Calculated properties

TaAu3 (Pm-3m) by WC → average volume per atom 17.6 Å^3/atom
orthorhombic Ba1 O6 Pb1 Zr2 (Amm2, No. 38) by MACE-MPA-0 (machine-learned potential) (remark: without LO-TO splitting) → highest phonon wavenumber at q = 0 (without LO–TO splitting) 701 cm^-1
orthorhombic Al8 Ir3 Pt2 Rh3 (Fmm2, No. 42), Fmm2-type order, 57% pairs of dissimilar atoms by rev-vdW-DF2 (remark: doubtful: it includes the strain energy of another functional's geometry) → formation energy -0.93 eV/atom
tetragonal Hf6 In1 Pb1 Zn4 (I4/mmm, No. 139) by r2SCAN+rVV10+SOC → mean density of states in a window of roughly ±0.4 eV centred on E_F 0.668 states/eV per atom
tetragonal Ag1 Cu1 Hg1 Sn1 Te4 (I-4, No. 82), (001)-plane biaxial strain: +1.5% by DFT (r2SCAN) → strain energy E_s 3.100 meV per atom, average in-plane normal stress (+ tensile, − compressive) 1.108 GPa
tetragonal Ag1 Eu1 F1 Te1 (P4/nmm, No. 129), under uniaxial strain of +3% in the [110] direction by mBEEF → maximum local spin moment 6.764 μB, strain energy E_s 2.620 meV per atom, uniaxial stress σ (positive in tension) 1.290 GPa
Cr3Ge (Fm-3m), -0.5% biaxial strain in the (111) plane by DFT (PBEsol) → net magnetization 0.43 μB per atom
IrAsTe (Pmn21) by DFT (r2SCAN) (remark: doubtful: the gap is so narrow that the bands may be inverted) → CBM effective mass 0.39 mₑ
hexagonal B1 C1 Ru2 (P-6m2, No. 187) by HSEsol (remark: doubtful: the average over energy may be far from the value at the Fermi level itself, and can even change the other way) → mean density of states in a window of roughly ±0.4 eV centred on E_F 0.248 states/eV per atom
tetragonal Cu2 Mg1 N4 W1 (I-42m, No. 121), under uniaxial strain of +3% in the [100] direction by PET-MAD-S 1.6 (machine-learned potential) → strain energy E_s 3.345 meV per atom, uniaxial stress σ (positive in tension) 3.016 GPa
monoclinic Li2 S4 Sc1 Y1 (P2/m, No. 10) by SevenNet-0 (machine-learned potential) (remark: without LO-TO splitting) → highest phonon wavenumber at q = 0 (without LO–TO splitting) 313 cm^-1
hexagonal LaF3 (lanthanum fluoride) (P6_3/mmc, No. 194), [0001] axis strained by +2%, remaining dimensions unchanged by MACE-MPA-0 (machine-learned potential) → strain energy E_s 3.872 meV per atom, uniaxial stress σ (positive in tension) 4.271 GPa
trigonal Cs2 Sc1 Se4 Y1 (P-3m1, No. 164), at the lattice parameters of Cs2YScS4 by DFT (r2SCAN) → CBM effective mass 0.49 mₑ
tetragonal Co3 Ni1 Ru3 (I4mm, No. 107) by DFT (r2SCAN) → mean density of states in a window of roughly ±0.2 eV centred on E_F 0.983 states/eV per atom, spin polarisation near the Fermi level -18.38 %, maximum local spin moment 2.062 μB
YAg (Cmcm) by SCAN+rVV10 → average volume per atom 24.0 Å^3/atom; vs experiment: YAg (Pm-3m): volume 23.52 Å³/atom (diffraction)
monoclinic ordered Hf0.5Zr0.5VSe4 (P2/m, No. 10), under an applied pressure of 1 GPa by rev-vdW-DF2 → average volume per atom 21.7 Å^3/atom